Simulation summary

compound, symmetry, case, functional, remark, result, measured
Co1 O5 Pb1 Ta1, C2/c, -, PBE+U, -, largest on-site spin moment 3.010 μ_B, -
As2 Ba1 O8 V2, R-3, -, r2SCAN meta-GGA, -, largest on-site spin moment 2.490 μ_B, -
Ge1 Mg12 Ni1 Si4, P-62m, -, DFT (PBE), -, largest on-site spin moment 0.000 μ_B, -
Cr1 Nb1 O4, Cmmm, [010] axis strained uniaxially by +2.25%, HSE06 hybrid DFT, -, largest on-site spin moment 2.464 μ_B, -
Cr1 O2 Rb1, R-3m, at a pressure of 10 GPa, HSE03, -, largest on-site spin moment 2.453 μ_B, -
Ni3 Sb4 V2, P6_3/mmc, -, DFT (PBE), -, largest on-site spin moment 0.010 μ_B, -
Mn3 O9 Rb2 Sn1, P6_3/m, -, PBE+U, -, largest on-site spin moment 3.150 μ_B, -
CaCoSi2O6, C2/c, -1% uniaxial strain along [010], PBEsol+U, -, largest on-site spin moment 2.654 μ_B, "CaCoSi2O6 (C2/c): ordered moment 3.3 μB (for Co, give or take 0.15, by neutron diffraction, on a powder)"
Mn1 Na2 O4 Si1, Pmn2_1, -, PBE+U, -, largest on-site spin moment 4.590 μ_B, -
Fe3AlO6, R3, -, DFT (PBE), -, largest on-site spin moment 3.773 μ_B, -
Cr1 Cu1 S2, R3m, -, revPBE, -, largest on-site spin moment 2.726 μ_B, "ordered moment 2.37 μB (for Cr, by neutron diffraction)"
GdAu3Al7, R-3c, -, PBE+U, -, largest on-site spin moment 6.920 μ_B, -
Rb2MnF4, I4/mmm, -0.75% biaxial strain in the (001) plane, DFT-LDA, -, largest on-site spin moment 4.772 μ_B, -
K1 Li1 Mn1 O2, C2/m, -, r2SCAN meta-GGA, -, largest on-site spin moment 4.300 μ_B, -
Cr11 Ge5 Mn4, R-3m, -, DFT (PBE), -, largest on-site spin moment 1.780 μ_B, -
Se1 Te3 V1 W1, P3m1, -, rev-vdW-DF2, -, largest on-site spin moment 0.824 μ_B, -
Ba1 Mn3 O4, R-3c, -, r2SCAN meta-GGA, -, largest on-site spin moment 4.330 μ_B, -
Ge3 Mn1 S2 Se2, Imm2, (001) plane strained biaxially by +1.5%, DFT-LDA, -, largest on-site spin moment 4.721 μ_B, -
In2V2O3S3, C2, +1.6% biaxial strain in the (001) plane, HSE06 hybrid DFT, -, largest on-site spin moment 1.478 μ_B, -
Cd3 Mn3 O8, C2/m, [010] axis strained uniaxially by +1.5%, DFT (PBEsol), -, "largest on-site spin moment 3.598 μ_B; E_strain 0.238 meV per atom; σ (uniaxial, tension positive) 0.300 GPa", -
Mn1 S1, R-3m, (0001) plane strained biaxially by -1.2%, DFT (PBEsol), -, largest on-site spin moment 3.911 μ_B; E_strain 2.336 meV per atom; mean biaxial stress (tension positive) -1.674 GPa, "unstrained Mn1 S1 (Fm-3m): ordered moment 4.54 μB (for Mn, at 4.2 K, by neutron diffraction)"
O6 V1 Y3, Cmc2_1, -, r2SCAN meta-GGA, -, largest on-site spin moment 1.800 μ_B, -
CoZn3O4, Pm, -, PBEsol+U, -, largest on-site spin moment 2.715 μ_B, -
Rb2VO3, Cmce, -, PBE+U, -, largest on-site spin moment 0.930 μ_B, -
B3 C2 Co3 Re2, Imm2, -, DFT (PBE), -, largest on-site spin moment 0.730 μ_B, -
Ba1 Co4 Mn3 O12, Im-3, -, PBE+U, -, largest on-site spin moment 3.950 μ_B, -
Cd1 Mn1 Te2, Pm, -, PBE+U, -, largest on-site spin moment 4.565 μ_B, -
Sr3FeIrO6, R-3c, -, DFT (PBE), -, largest on-site spin moment 3.790 μ_B, -
Bi1 Ni1 Sc1, F-43m, lattice fixed to that of ScNiSb, r2SCAN meta-GGA, -, largest on-site spin moment 0.000 μ_B; Hill-averaged Poisson ratio 0.268; polycrystalline longitudinal sound velocity 4.980 km s⁻¹; aggregate shear-wave velocity VS 2.805 km s⁻¹; Debye temperature ΘD from the average sound velocity 350.1 K, -
Sr3RuMnO7, I4mm, -, r2SCAN meta-GGA, -, largest on-site spin moment 3.190 μ_B, -
Co1 Mg1 O2, Pmn2_1, -, PBE+U, not the ground state, largest on-site spin moment 2.720 μ_B, -
O4 Ta1 V1, Cmmm, lattice fixed to that of TaWO4, DFT (PBE), doubtful, largest on-site spin moment 1.228 μ_B, -